{"formula": "Se", "sg": "Cmcm", "experimental value": "Se (P3221): smallest direct gap 1.95 eV (at an unstated temperature)", "xc": "HSE06+D3", "theoretical smallest direct gap [eV]": 1.633, "median energy of the optical transitions [eV]": 3.509}
{"formula": "Sc2Ge2S7", "sg": "C2/m", "xc": "PBEsol", "theoretical band gap [eV]": 0.37}
{"formula": "CuO", "sg": "R3m", "experimental value": "CuO (C2/c): volume 10.13 Å³/atom (diffraction)", "xc": "r2SCAN", "volume [Å³ per atom]": 11.2}
{"formula": "V3Se4", "sg": "P-1", "case": "+2.25% [100] uniaxial strain", "xc": "HSE06", "remark": "doubtful", "largest spin moment on one atom [μB]": 1.938}
{"formula": "RePd5Pb", "sg": "P4/mmm", "xc": "r2SCAN", "volume [Å³ per atom]": 17.3}
{"formula": "MoRu4Cu", "sg": "I422", "xc": "PET-OMat-S (machine-learned potential)", "volume [Å³ per atom]": 14.4}
{"formula": "ordered TaPdAl0.5In0.5", "sg": "P-4m2", "xc": "LDA", "shear modulus (Hill average) [GPa]": 71.13, "Young's modulus (Hill average) [GPa]": 187.6, "elastic constant C11 [GPa]": 274.8, "elastic constant C12 [GPa]": 108.4, "elastic constant C13 [GPa]": 133.9}
{"formula": "Rh5Cu3", "sg": "Cmmm", "xc": "PBEsol", "elastic Debye temperature [K]": 407.3}
{"formula": "RbLiCoSe2", "sg": "I-4m2", "xc": "SevenNet-0 (machine-learned potential)", "remark": "not the ground state", "elastic constant C44 [GPa]": 8.71, "Poisson's ratio (Hill average)": 0.284, "longitudinal speed of sound in a polycrystal [km/s]": 2.862, "transverse speed of sound in a polycrystal [km/s]": 1.572, "elastic Debye temperature [K]": 181.3}
{"formula": "Y3RuTl3Ge2", "sg": "P-62m", "xc": "PBEsol", "elastic constant C33 [GPa]": 126.5, "elastic constant C44 [GPa]": 58.32, "Poisson's ratio (Hill average)": 0.276, "longitudinal speed of sound in a polycrystal [km/s]": 3.946, "transverse speed of sound in a polycrystal [km/s]": 2.195, "elastic Debye temperature [K]": 259.2}
{"formula": "Be4FeSn", "sg": "F-43m", "xc": "PET-OMat-S (machine-learned potential)", "energy of formation [eV per atom]": 0.01}
{"formula": "Pb4Zn2Se3Te3", "sg": "Cm", "case": "at 1.5 GPa", "xc": "CHGNet 0.3.0 (machine-learned potential)", "volume [Å³ per atom]": 30.1}
{"formula": "HfSn2S6", "case": "two-dimensional (2D) nanosheet, biaxially strained in plane by +1.2%", "xc": "SCAN", "ionization potential [eV]": 7.06}
{"formula": "In3PAs2", "sg": "I-4m2", "xc": "GFN1-xTB (tight binding)", "bulk modulus [GPa]": 57}
{"formula": "CoNiAl2", "sg": "I4/mmm", "xc": "EAM (force field)", "shear modulus (Hill average) [GPa]": 27.40, "Young's modulus (Hill average) [GPa]": 76.25, "elastic constant C11 [GPa]": 187.0, "elastic constant C12 [GPa]": 50.66, "elastic constant C13 [GPa]": 113.8, "elastic constant C33 [GPa]": 123.5}
{"formula": "ZnInAlTe4", "sg": "I-4", "xc": "r2SCAN", "volume [Å³ per atom]": 32.9}
{"formula": "LaCo4B", "sg": "P6/mmm", "case": "spins ferromagnetic", "xc": "TASK", "theoretical band gap [eV]": 0.00}
{"formula": "TeSe", "sg": "P63/mmc", "xc": "r2SCAN", "volume [Å³ per atom]": 26.6}
{"formula": "Nb4Mo8IrRh3", "sg": "Cm", "xc": "r2SCAN", "density of states within about 0.4 eV of the Fermi level [states/eV per atom]": 1.028}
{"formula": "Pd12InSn2", "sg": "I4/m", "xc": "r2SCAN", "energy of formation [eV per atom]": -0.41}
{"formula": "Ir2CoAl3", "sg": "P4/mmm", "xc": "r2SCAN-L", "net moment [μB per atom]": 0.07}
{"formula": "PtCu3", "sg": "Pm-3m", "case": "+3% axial strain along [110] at fixed cross-section", "xc": "LDA (VWN)", "remark": "doubtful", "mean Fermi velocity [10⁵ m/s]": 5.239}
{"formula": "HfHgGa2", "sg": "P4/mmm", "xc": "MS-PBEl", "density of states within about 0.2 eV of the Fermi level [states/eV per atom]": 0.341, "mean Fermi velocity [10⁵ m/s]": 7.434}
{"formula": "Pb3ZnS4", "sg": "Pmm2", "xc": "WC", "remark": "doubtful: it includes the strain energy of another functional's geometry", "energy of formation [eV per atom]": -0.50}